- TaRuAl in Imma: PET-OMat-S (machine-learned potential) incompressibility 203 GPa
- W2IrRh in No. 65: PET-MAD-S 1.6 (machine-learned potential) ΔEf -0.20 eV per atom
- NbAg in P4/nmm: HSE atomic volume 17.7 Å3/atom
- MgAu2S4 in No. 88: GGA-PBEsol atomic volume 18.8 Å3/atom
- Ca2Pd2In in No. 71: PET-OMAD-S (machine-learned potential) incompressibility 66 GPa
- MoSiC2 in No. 160: r²SCAN mean density of states in a window of roughly ±0.2 eV centred on EF 0.362 states/eV per atom, average vF 3.205 10⁵ m/s
- Na2ZnGeTe4 in No. 82: SCAN+rVV10 harmonic average of the effective mass of holes over crystal directions 0.407 m₀
- scandium orthophosphate in No. 13: TPSS theoretical minimum direct band gap 3.998 eV
- Mg3NiO4 in No. 221, -1.5% axial strain in the [110] direction: LDA theoretical electronic band gap 0.61 eV
- cubic diamond (carbon), (110) in-plane biaxial strain of -2.4%: r²SCAN softest optical mode frequency at q = 0 (negative if unstable) 1341 cm-1, average lattice thermal conductivity at 300 K 2867 W/(m·K), Tr(κL)/3 at 300 K with zero isotopic mass variance 4002 W/(m·K); vs lab value: unstrained C (Fd-3m): thermal conductivity 2200 W/(m K) (300 K)
- Nb2ZnGa5 in No. 65: HSE ΔEf -0.35 eV per atom
- Sr4Cd in No. 221: HSE ΔEf 0.00 eV per atom
- La2Ag3Cu in No. 8: r²SCAN+SOC mean density of states in a window of roughly ±0.2 eV centred on EF 0.738 states/eV per atom
- MgPb3S4 in No. 156: GGA-PBEsol harmonic average of the effective mass of holes over crystal directions 0.747 m₀
- HfRu2Sb2 in No. 139: LDA mean density of states in a window of roughly ±0.2 eV centred on EF 0.463 states/eV per atom
- Cd3Zn2Se2Te3 in No. 44, (010) in-plane biaxial strain of +2%: HSE (remark: without LO-TO splitting) highest optical phonon frequency at Γ 194 cm-1
- CsKPdICl3 in No. 6: GGA-PBEsol incompressibility 12 GPa
- zirconium trisulfide in No. 11, +3% [010] uniaxial strain, lateral dimensions fixed: HISS+SOC theoretical electronic band gap 2.58 eV; vs lab value: unstrained ZrS3 (ZrSe3 type, P21/m): optical gap 2.2 eV (optical absorption)
- Ta2O5 in Pmmn, -1.6% biaxial strain in the (100) plane: HSE theoretical electronic band gap 3.64 eV; vs lab value: unstrained Ta2O5 (Amm2): band gap 4.0 eV (powder, diffuse reflectance)
- Mg2AsN3 in No. 36: r²SCAN+SOC theoretical electronic band gap 3.26 eV
- MgCd3S2Se2 in No. 6: SCAN+rVV10 harmonic average of the effective mass of holes over crystal directions 0.383 m₀
- IBrCl2 in No. 8: RPA@r²SCAN (remark: doubtful: it includes the strain energy of another functional's geometry) ICl–BrCl mixing energy (Cm endmembers as reference) 38.96 meV/atom
- BaSrCaAs2 in No. 36: r²SCAN mass per unit volume 4.076 g cm⁻³, mean nearest-neighbour distance 3.033 angstrom, unit cell dimension a 4.729 angstrom, lattice parameter b 18.36 angstrom, lattice parameter c 7.787 angstrom, mean distance d_avg of the 4 nearest atoms from the Ca site 2.910 angstrom
- Sr2PtZn in P4/mmm: r²SCAN basal-plane ρe-ph at 300 K 23.35 μΩ-cm, 300 K lattice-scattering resistivity along c 18.55 μΩ-cm, dimensionless electron–phonon coupling λel-ph 0.437, mean free path le of conduction electrons at 300 K 7.353 nm
- indium(III) phosphide in No. 136: SCAN+rVV10 theoretical minimum direct band gap 1.135 eV; vs lab value: InP (zincblende, F-43m): band gap 1.34 eV (300 K, direct)
- Cu2InAlSe2S2 in No. 1: PET-MAD-S 1.6 (machine-learned potential) Hill-averaged shear modulus GH 26.02 GPa, modulus of elasticity (Hill average) 69.15 GPa, largest normal-mode wavenumber at the simulation cell's Brillouin-zone center 410.5 cm-1, Cu2InAlS4–Cu2InAlSe4 mixing energy (I-4 endmembers as reference) 3.247 meV/atom, Hill-averaged Poisson ratio 0.329, longitudinal wave speed cL in a polycrystal 4.620 km/s
- Fe2Pd5Pt in No. 139: r²SCAN mean density of states in a window of roughly ±0.4 eV centred on EF 0.714 states/eV per atom, electron spin polarization in an energy window around EF -43.26 %, largest normal-mode wavenumber at the simulation cell's Brillouin-zone center 253.2 cm-1, max. atomic spin moment ms 3.572 μ_B, FePt3–FePd3 mixing energy (Pm-3m endmembers as reference) -8.926 meV/atom
- SrCoO6Br in No. 149, -0.5% axial strain in the [0001] direction: GGA-PBEsol softest optical mode frequency at q = 0 (negative if unstable) 126.3 cm-1
- Ba2SeH2 in No. 139, (100) in-plane biaxial strain of +0.5%: WC atomic volume 23.6 Å3/atom
- Mo2VSi6 in No. 21: HSE (remark: doubtful: it includes the strain energy of another functional's geometry) ΔEf -0.52 eV per atom
- Zn2SnSe4 in No. 111: AM05 theoretical electronic band gap 0.26 eV
- Ta2Pd in I4/mmm: r²SCAN+SOC atomic volume 16.8 Å3/atom